Simulation summary

Na5Al3F14 [P4/mnc] by optB88-vdW -> volume 11.7 Å³/atom; vs experiment: volume = 11.63 Å³/atom (diffraction)
Zn3In2S6 [P3m1] by r²SCAN -> volume 21.6 Å³/atom; vs experiment: volume = 22.29 Å³/atom (diffraction)